When cubic CsF3Tl (space group Fm-3m, #225) (under biaxial strain of +1.6% in the (110) plane) is calculated with GGA-PBE, the calculated Eg (direct) is 2.770 eV.
We ran SevenNet-l3i5 (machine-learned potential) on rhombohedral GaInO3 (space group R32, #155) and found that its min. optical phonon freq. at Γ (imag. as negative) is 124.3 cm-1.
We ran PET-OMat-S (machine-learned potential) on Pd2HgSe3 (space group P-3m1) (remark: without LO-TO splitting) and found that its highest optical phonon frequency at Γ is 234 cm-1.
When orthorhombic Ta3Zn (space group Pmm2, #25) is calculated with GGA-PBEsol (remark: without LO-TO splitting), the highest optical phonon frequency at Γ is 192 cm-1.
In the lab, O3SrTi (Pm-3m) shows a smallest direct gap of 3.75 eV (perovskite, ellipsometry). We ran B3LYP on cubic O3SrTi and found that its calculated Eg (direct) is 3.838 eV.
Measurements on CuO (C2/c) find a Poisson's ratio of 0.31 (polycrystal, measured elastic data extrapolated to full density). When hexagonal CuO (space group P63mc, #186) is calculated with GGA-PBEsol, the C13 is 143.8 GPa, the C33 is 278.8 GPa, the C44 is 18.23 GPa, the VRH Poisson's ratio is 0.437, the polycrystalline longitudinal elastic wave velocity vl is 5.431 km s⁻¹ and the S-wave velocity of the polycrystalline material is 1.814 km s⁻¹.
We ran GGA-PBEsol on KAg2PS4 (space group I-42m) (+2% biaxial strain in the (100) plane) and found that its conduction-band effective mass is 0.23 m_0.
As measured, CuTi (P4/mmm) has a volume of 14.08 Å³/atom (diffraction). We ran MACE-MPA-0 (machine-learned potential) on hexagonal CuTi (space group P63/mmc, #194) and found that its volume per atom is 16.7 Å^3/atom.
We ran MS2 on orthorhombic AsCaCdI (space group Pmm2, #25) (remark: doubtful: it includes the strain energy of another functional's geometry) and found that its heat of formation is -0.74 eV/atom.
When CuBiSe2 (space group Pmmn) (+2.4% biaxial strain in the (010) plane, other dimensions held) is calculated with PBE+D3, the DOS within ~0.2 eV of EF is 0.275 states/eV per atom.
When tetragonal CrHf4N5 (space group I4/m, #87) (under biaxial strain of -3% in the (001) plane) is calculated with MS2 (remark: doubtful: the run may have ended in a false, metastable or unconverged electronic or spin state), the total magnetic moment per atom is 0.14 μB/atom.
We ran GGA-PBE on Li2SrTa2O7 (space group I4/mmm) (+2.4% biaxial strain in the (001) plane, other dimensions held) and found that its average nearest-neighbor distance is 2.073 angstrom, its distance from lithium to the closest atom in its first coordination shell is 2.135 angstrom and its longest Li–X distance (X = first-shell neighbor) is 2.135 angstrom.